r²SCAN+rVV10 predicts that ZnAlBiTe(01-18) surface (No. 160) has a surface energy per unit area of 0.51 J m⁻². r²SCAN predicts that TiRh2Cu (No. 123) has an E_f of -0.56 eV/atom. r²SCAN+rVV10 predicts that Cu16Cd7NiSn8Te16S16 (Fmm2) has a ρ of 5.62 g/cc, a formation energy with respect to competing phases of 64 meV per atom, a cohesive energy per atom of 3.41 eV/atom and a N(EF) of 0.04 per eV per atom. r²SCAN+rVV10 predicts that GaGeS (P-3m1) has a G-modulus of 27 GPa and an E of 66 GPa. r²SCAN predicts that Zr3Ni4Ge4 (No. 71) has a K0 of 167 GPa. rev-vdW-DF2 predicts that cadmium telluride has a V/N of 35.2 Å³/atom. In the lab, it shows a volume of 34.01 Å³/atom (diffraction). r²SCAN predicts that Tl3TaSe4 (I-43m) has a calculated minimum vertical gap between the valence and conduction bands of 2.58 eV. r²SCAN gives CsCl-type HfRh a r.m.s. velocity on the Fermi surface of 6.22 10⁵ m/s, a plasma frequency along the a axis of 7.14 eV, a ħω_p,b of 7.14 eV and an ωp,c of 7.14 eV. HSE06 predicts that HgGa4Sb4Te (No. 160) has a calculated VBM–CBM gap of 0.47 eV. r²SCAN predicts that In7GeIrO8 (No. 216) has a ρ of 7.57 g/cc, a formation energy with respect to competing phases of -25 meV per atom and a cohesive energy per atom of 4.50 eV/atom. r²SCAN predicts that TaTeS (P21/m) has a ρ of 7.60 g/cc, a formation energy with respect to competing phases of 48 meV per atom, a cohesive energy per atom of 5.15 eV/atom and a N(EF) of 0.41 per eV per atom. r²SCAN+rVV10 predicts that mercury chromite(1 0 0) surface (No. 227) has a depth of the conduction band minimum below the vacuum level in semilocal DFT of 4.61 eV and a semi-local DFT ionization potential (IP) of 5.35 eV.